DFT results

Crystal	Symmetry	System	Theory	Result	observed
trigonal W3VS4Te4	#156	-	GGA-PBE	mean density of states in a window of roughly ±0.4 eV centred on E_F 0.192 states/eV per atom; spin polarization around the Fermi energy -30.42 %; maximum local spin moment 0.889 μ_B	-
rock-salt VN	Fm-3m	-	r2SCAN meta-GGA	V/N 8.7 Å^3/atom	volume = 8.79 Å³/atom (diffraction)
tetragonal CoPtAl2	#123	-	GGA-PBE	ΔH_f -0.76 eV per atom	-
antifluorite Mg2Pb	-	-	DFT-LDA	V/N 26.0 Å^3/atom	volume = 26.38 Å³/atom (293 K, diffraction)
orthorhombic Mn2Fe2PdNi3	#47	-	GGA-PBEsol	magnetization M 1.83 μB per atom	-
MgCu2-type HfMo2	-	-	GGA-PBE	V/N 18.1 Å^3/atom	volume = 18.13 Å³/atom (diffraction)
trigonal Si2GeSn	#156	-3% biaxial strain in the (0001) plane	r2SCAN meta-GGA	wavenumber of the lowest-lying optical phonon at the Brillouin zone centre (negative if imaginary) 60.51 1/cm	-
monoclinic ZrWSe2Te2	#10	-	PBE+D3(BJ)	V/N 23.4 Å^3/atom	-